Computed values

tetragonal FeIr₅In₄ (#123) by DFT (r2SCAN) (remark: metallic, and in good metals electrons carry most of the heat) → ratio of bulk modulus to shear modulus 2.97, longitudinal elastic wave velocity (vl) 4.43 km s⁻¹, transverse elastic wave velocity vt 2.14 km s⁻¹, Debye velocity 2.40 km s⁻¹, Debye temperature (ΘD) 283 K, minimum lattice thermal conductivity 0.76 W/m·K
cubic SmH₂ (#225) by DFT (r2SCAN) (remark: metallic, and in good metals electrons carry most of the heat) → ratio of bulk modulus to shear modulus 1.59, longitudinal elastic wave velocity (vl) 4.74 km s⁻¹, transverse elastic wave velocity vt 2.77 km s⁻¹, Debye velocity 3.07 km s⁻¹, Debye temperature (ΘD) 390 K, minimum lattice thermal conductivity 1.0 W/m·K
Bi2MnTe4 (R-3m) by r2SCAN+rVV10 → ratio of bulk modulus to shear modulus 1.72, longitudinal elastic wave velocity (vl) 2.81 km s⁻¹, transverse elastic wave velocity vt 1.61 km s⁻¹, Debye velocity 1.79 km s⁻¹, Debye temperature (ΘD) 168 K, minimum lattice thermal conductivity 0.33 W/m·K
U (Cmcm) by DFT (r2SCAN) (remark: metallic, and in good metals electrons carry most of the heat) → ratio of bulk modulus to shear modulus 1.32, longitudinal elastic wave velocity (vl) 4.00 km s⁻¹, transverse elastic wave velocity vt 2.46 km s⁻¹, Debye velocity 2.71 km s⁻¹, Debye temperature (ΘD) 300 K, minimum lattice thermal conductivity 0.68 W/m·K; vs measured: longitudinal speed of sound = 3.5 km/s, transverse speed of sound = 2.02 km/s, Debye temperature = 248 K (compiled low-temperature limit)
Y3Mg2In4 (C2/m) by DFT (r2SCAN) (remark: metallic, and in good metals electrons carry most of the heat) → ratio of bulk modulus to shear modulus 1.44, longitudinal elastic wave velocity (vl) 4.49 km s⁻¹, transverse elastic wave velocity vt 2.70 km s⁻¹, Debye velocity 2.98 km s⁻¹, Debye temperature (ΘD) 303 K, minimum lattice thermal conductivity 0.64 W/m·K
hexagonal SrAg₆In₄ (#174) by DFT (r2SCAN) (remark: metallic, and in good metals electrons carry most of the heat) → ratio of bulk modulus to shear modulus 4.09, longitudinal elastic wave velocity (vl) 3.30 km s⁻¹, transverse elastic wave velocity vt 1.42 km s⁻¹, Debye velocity 1.60 km s⁻¹, Debye temperature (ΘD) 170 K, minimum lattice thermal conductivity 0.43 W/m·K
PtGeO4 (P2/m) by DFT (r2SCAN) → ratio of bulk modulus to shear modulus 2.14, longitudinal elastic wave velocity (vl) 6.67 km s⁻¹, transverse elastic wave velocity vt 3.58 km s⁻¹, Debye velocity 3.99 km s⁻¹, Debye temperature (ΘD) 550 K, minimum lattice thermal conductivity 1.6 W/m·K
Ba2CrSnO6 (I4/mmm) by r2SCAN+U → ratio of bulk modulus to shear modulus 1.51, longitudinal elastic wave velocity (vl) 6.70 km s⁻¹, transverse elastic wave velocity vt 3.97 km s⁻¹, Debye velocity 4.40 km s⁻¹, Debye temperature (ΘD) 556 K, minimum lattice thermal conductivity 1.5 W/m·K
Sr2CoScPO3 (P4/nmm) by DFT (r2SCAN) (remark: metallic, and in good metals electrons carry most of the heat) → ratio of bulk modulus to shear modulus 1.79, longitudinal elastic wave velocity (vl) 6.17 km s⁻¹, transverse elastic wave velocity vt 3.49 km s⁻¹, Debye velocity 3.88 km s⁻¹, Debye temperature (ΘD) 465 K, minimum lattice thermal conductivity 1.2 W/m·K
triclinic Sr₂Cr₃O₈ (#2) by r2SCAN+U → ratio of bulk modulus to shear modulus 2.68, longitudinal elastic wave velocity (vl) 6.49 km s⁻¹, transverse elastic wave velocity vt 3.24 km s⁻¹, Debye velocity 3.63 km s⁻¹, Debye temperature (ΘD) 464 K, minimum lattice thermal conductivity 1.3 W/m·K
Hf3NiZn2Al3 (P-62m) by DFT (r2SCAN) (remark: metallic, and in good metals electrons carry most of the heat) → ratio of bulk modulus to shear modulus 1.47, longitudinal elastic wave velocity (vl) 5.36 km s⁻¹, transverse elastic wave velocity vt 3.20 km s⁻¹, Debye velocity 3.54 km s⁻¹, Debye temperature (ΘD) 416 K, minimum lattice thermal conductivity 1.0 W/m·K
tetragonal Mg₄ZrAg₅ (#123) by DFT (r2SCAN) (remark: metallic, and in good metals electrons carry most of the heat) → ratio of bulk modulus to shear modulus 2.52, longitudinal elastic wave velocity (vl) 4.24 km s⁻¹, transverse elastic wave velocity vt 2.16 km s⁻¹, Debye velocity 2.42 km s⁻¹, Debye temperature (ΘD) 273 K, minimum lattice thermal conductivity 0.68 W/m·K
Ca2Zn7Ga (P-4m2) by DFT (r2SCAN) (remark: metallic, and in good metals electrons carry most of the heat) → ratio of bulk modulus to shear modulus 2.81, longitudinal elastic wave velocity (vl) 4.12 km s⁻¹, transverse elastic wave velocity vt 2.02 km s⁻¹, Debye velocity 2.27 km s⁻¹, Debye temperature (ΘD) 255 K, minimum lattice thermal conductivity 0.65 W/m·K
tetragonal CrPt₆Sb (#123) by DFT (r2SCAN) (remark: metallic, and in good metals electrons carry most of the heat) → ratio of bulk modulus to shear modulus 4.10, longitudinal elastic wave velocity (vl) 4.05 km s⁻¹, transverse elastic wave velocity vt 1.74 km s⁻¹, Debye velocity 1.96 km s⁻¹, Debye temperature (ΘD) 233 K, minimum lattice thermal conductivity 0.67 W/m·K
RbLi2BiCl6 (R-3) by r2SCAN+rVV10 → ratio of bulk modulus to shear modulus 2.01, longitudinal elastic wave velocity (vl) 3.08 km s⁻¹, transverse elastic wave velocity vt 1.68 km s⁻¹, Debye velocity 1.88 km s⁻¹, Debye temperature (ΘD) 181 K, minimum lattice thermal conductivity 0.38 W/m·K
orthorhombic Ca₃GaSi₃ (#44) by DFT (r2SCAN) (remark: metallic, and in good metals electrons carry most of the heat) → ratio of bulk modulus to shear modulus 1.38, longitudinal elastic wave velocity (vl) 6.37 km s⁻¹, transverse elastic wave velocity vt 3.87 km s⁻¹, Debye velocity 4.27 km s⁻¹, Debye temperature (ΘD) 448 K, minimum lattice thermal conductivity 0.97 W/m·K
trigonal BaLaIn₂Sn₂ (#164) by DFT (r2SCAN) (remark: metallic, and in good metals electrons carry most of the heat) → ratio of bulk modulus to shear modulus 1.51, longitudinal elastic wave velocity (vl) 3.56 km s⁻¹, transverse elastic wave velocity vt 2.11 km s⁻¹, Debye velocity 2.34 km s⁻¹, Debye temperature (ΘD) 217 K, minimum lattice thermal conductivity 0.42 W/m·K
orthorhombic Mn₂Co₃Ge (#65) by DFT (r2SCAN) (remark: metallic, and in good metals electrons carry most of the heat) → ratio of bulk modulus to shear modulus 1.67, longitudinal elastic wave velocity (vl) 6.11 km s⁻¹, transverse elastic wave velocity vt 3.52 km s⁻¹, Debye velocity 3.91 km s⁻¹, Debye temperature (ΘD) 514 K, minimum lattice thermal conductivity 1.4 W/m·K
hexagonal Ti₄ZnSiN₂ (#187) by DFT (r2SCAN) (remark: metallic, and in good metals electrons carry most of the heat) → ratio of bulk modulus to shear modulus 1.60, longitudinal elastic wave velocity (vl) 7.77 km s⁻¹, transverse elastic wave velocity vt 4.54 km s⁻¹, Debye velocity 5.03 km s⁻¹, Debye temperature (ΘD) 643 K, minimum lattice thermal conductivity 1.7 W/m·K
hexagonal BaLa₃S₄ (#194) by r2SCAN+rVV10 (remark: metallic, and in good metals electrons carry most of the heat) → ratio of bulk modulus to shear modulus 1.94, longitudinal elastic wave velocity (vl) 4.87 km s⁻¹, transverse elastic wave velocity vt 2.69 km s⁻¹, Debye velocity 3.00 km s⁻¹, Debye temperature (ΘD) 299 K, minimum lattice thermal conductivity 0.64 W/m·K
triclinic La₂Bi₇O₁₄ (#1) by r2SCAN+rVV10 → ratio of bulk modulus to shear modulus 2.12, longitudinal elastic wave velocity (vl) 2.91 km s⁻¹, transverse elastic wave velocity vt 1.57 km s⁻¹, Debye velocity 1.75 km s⁻¹, Debye temperature (ΘD) 202 K, minimum lattice thermal conductivity 0.50 W/m·K
tetragonal Y₂MgAl₂ (#127) by DFT (r2SCAN) (remark: metallic, and in good metals electrons carry most of the heat) → ratio of bulk modulus to shear modulus 1.65, longitudinal elastic wave velocity (vl) 5.64 km s⁻¹, transverse elastic wave velocity vt 3.27 km s⁻¹, Debye velocity 3.63 km s⁻¹, Debye temperature (ΘD) 371 K, minimum lattice thermal conductivity 0.80 W/m·K
Li3Sb (Fm-3m) by DFT (r2SCAN) → ratio of bulk modulus to shear modulus 1.20, longitudinal elastic wave velocity (vl) 4.58 km s⁻¹, transverse elastic wave velocity vt 2.88 km s⁻¹, Debye velocity 3.17 km s⁻¹, Debye temperature (ΘD) 363 K, minimum lattice thermal conductivity 0.85 W/m·K
La2Mg4RuPt (Amm2) by DFT (r2SCAN) (remark: metallic, and in good metals electrons carry most of the heat) → ratio of bulk modulus to shear modulus 2.21, longitudinal elastic wave velocity (vl) 3.87 km s⁻¹, transverse elastic wave velocity vt 2.06 km s⁻¹, Debye velocity 2.30 km s⁻¹, Debye temperature (ΘD) 239 K, minimum lattice thermal conductivity 0.54 W/m·K
trigonal SrBeAsH (#156) by DFT (r2SCAN) → ratio of bulk modulus to shear modulus 1.22, longitudinal elastic wave velocity (vl) 5.47 km s⁻¹, transverse elastic wave velocity vt 3.43 km s⁻¹, Debye velocity 3.78 km s⁻¹, Debye temperature (ΘD) 443 K, minimum lattice thermal conductivity 1.1 W/m·K
tetragonal La₂PdAu₃Ga₄ (#115) by DFT (r2SCAN) (remark: metallic, and in good metals electrons carry most of the heat) → ratio of bulk modulus to shear modulus 3.31, longitudinal elastic wave velocity (vl) 3.77 km s⁻¹, transverse elastic wave velocity vt 1.75 km s⁻¹, Debye velocity 1.97 km s⁻¹, Debye temperature (ΘD) 214 K, minimum lattice thermal conductivity 0.54 W/m·K
tetragonal WCo₅Ga₄ (#123) by DFT (r2SCAN) (remark: metallic, and in good metals electrons carry most of the heat) → ratio of bulk modulus to shear modulus 1.91, longitudinal elastic wave velocity (vl) 5.42 km s⁻¹, transverse elastic wave velocity vt 3.01 km s⁻¹, Debye velocity 3.35 km s⁻¹, Debye temperature (ΘD) 436 K, minimum lattice thermal conductivity 1.2 W/m·K
monoclinic Pd₅Sb (#12) by DFT (r2SCAN) (remark: metallic, and in good metals electrons carry most of the heat) → ratio of bulk modulus to shear modulus 4.12, longitudinal elastic wave velocity (vl) 4.45 km s⁻¹, transverse elastic wave velocity vt 1.90 km s⁻¹, Debye velocity 2.15 km s⁻¹, Debye temperature (ΘD) 256 K, minimum lattice thermal conductivity 0.73 W/m·K
Ba2Y2Bi2S (I4/mmm) by r2SCAN+rVV10 (remark: metallic, and in good metals electrons carry most of the heat) → ratio of bulk modulus to shear modulus 1.97, longitudinal elastic wave velocity (vl) 3.49 km s⁻¹, transverse elastic wave velocity vt 1.92 km s⁻¹, Debye velocity 2.14 km s⁻¹, Debye temperature (ΘD) 196 K, minimum lattice thermal conductivity 0.39 W/m·K
rhombohedral Pt₂Au₃ (#166) by DFT (r2SCAN) (remark: metallic, and in good metals electrons carry most of the heat) → ratio of bulk modulus to shear modulus 4.89, longitudinal elastic wave velocity (vl) 3.58 km s⁻¹, transverse elastic wave velocity vt 1.44 km s⁻¹, Debye velocity 1.63 km s⁻¹, Debye temperature (ΘD) 190 K, minimum lattice thermal conductivity 0.55 W/m·K
rhombohedral Sr₆ScAl(BO₃)₆ (#148) by DFT (r2SCAN) → ratio of bulk modulus to shear modulus 1.81, longitudinal elastic wave velocity (vl) 6.42 km s⁻¹, transverse elastic wave velocity vt 3.62 km s⁻¹, Debye velocity 4.03 km s⁻¹, Debye temperature (ΘD) 527 K, minimum lattice thermal conductivity 1.5 W/m·K
monoclinic SrLa₂YS₄ (#10) by DFT (r2SCAN) (remark: metallic, and in good metals electrons carry most of the heat) → ratio of bulk modulus to shear modulus 1.74, longitudinal elastic wave velocity (vl) 5.31 km s⁻¹, transverse elastic wave velocity vt 3.03 km s⁻¹, Debye velocity 3.37 km s⁻¹, Debye temperature (ΘD) 345 K, minimum lattice thermal conductivity 0.75 W/m·K